Q: What does LDA give for Cu substituting for Mg in MgSnSSe [R3m] (1 in 7)?
A: The lattice constant a is 3.894 Å, the lattice constant c is 19.52 Å, the mean distance from the doped site to its 6 nearest neighbours is 2.736 Å and the change in volume per atom is -1.414 %.

Q: What does PBEsol give for substitutional P on the Si site (P_Si) (site 3 of 5) in ordered Si0.5Sn0.5 [Cm, No. 8] (1 in every 15 substituted)?
A: The lattice constant a is 7.328 Å, the lattice constant b is 4.228 Å, the lattice constant c is 17.49 Å, the mean distance from the doped site to its 4 nearest neighbours is 2.537 Å and the change in volume per atom is -0.198 %.

Q: What does PBE give for CoFe [Cmme, No. 67]?
A: The lattice constant a is 2.814 Å, the lattice constant b is 4.028 Å, the lattice constant c is 8.034 Å, the density is 8.372 g/cm³, the mean distance to the nearest neighbour is 2.441 Å and the shortest distance between two atoms is 2.441 Å.
Experimentally, CoFe (wairauite, Pm-3m) has a density of 8.23 g/cm³ (calculated from X-ray cell).

Task: estimate the PBE result for ordered Sn0.25Ge0.75 [P-4m2, No. 115].
Answer: lattice constant a 4.231 Å and lattice constant c 6.007 Å

Task: estimate the LDA result for BaCuP [P6_3/mmc, No. 194].
Answer: lattice constant a 4.090 Å and lattice constant c 9.152 Å
Experiment gives BaCuP (P63/mmc) a = 4.239 Å (X-ray diffraction).

Task: estimate the PBE result for ordered GaP0.125As0.875 [Pm, No. 6].
Answer: lattice constant a 7.001 Å, lattice constant b 4.043 Å, lattice constant c 13.40 Å and β of the conventional cell 100.0 °

Q: What does PBEsol give for VNbO4 [Cmmm, No. 65]?
A: The lattice constant a is 6.569 Å, the lattice constant b is 6.661 Å, the lattice constant c is 2.954 Å, the density is 5.340 g/cm³, the mean distance to the nearest neighbour is 1.972 Å and the mean distance from V to its 6 nearest neighbours is 1.967 Å.

Q: What does PBE give for spinel CuRh2S4?
A: The lattice constant a is 9.870 Å, the density is 5.494 g/cm³, the mean distance to the nearest neighbour is 2.322 Å and the mean distance from Cu to its 4 nearest neighbours is 2.300 Å.
Experimentally, it has a = 9.79 Å (spinel) and a density of 5.48 g/cm³ (cuprorhodisite).

Task: estimate the r2SCAN result for Ag substituting for Mg in MgGeN2 [R-3m] (1 in 7).
Answer: lattice constant a 2.974 Å, lattice constant c 15.13 Å, mean distance from the doped site to its 6 nearest neighbours 2.283 Å and change in volume per atom 2.730 %

Q: What does PBEsol give for Pt5Cu3Al2 [C2/m, No. 12]?
A: The lattice constant a is 4.820 Å, the lattice constant b is 13.88 Å, the lattice constant c is 4.446 Å and the β of the conventional cell is 111.4 °.

Task: estimate the PBE result for MgTiO3 [C2/m].
Answer: lattice constant a 12.60 Å, lattice constant b 3.054 Å, lattice constant c 6.144 Å, density 3.502 g/cm³, mean distance to the nearest neighbour 1.904 Å and β of the conventional cell 105.4 °
Experiment gives MgTiO3 (R-3) a density of 3.91 g/cm³ (single crystal, synthetic crystals, specific gravity).

Q: What does PBE+D3(BJ) give for monoclinic InSe [C2/m]?
A: The lattice constant a is 11.85 Å, the lattice constant b is 4.127 Å, the lattice constant c is 4.504 Å, the density is 6.252 g/cm³, the mean distance to the nearest neighbour is 2.683 Å and the β of the conventional cell is 110.8 °.
In experiments on InSe (phase not stated), the density is 5.55 g/cm³.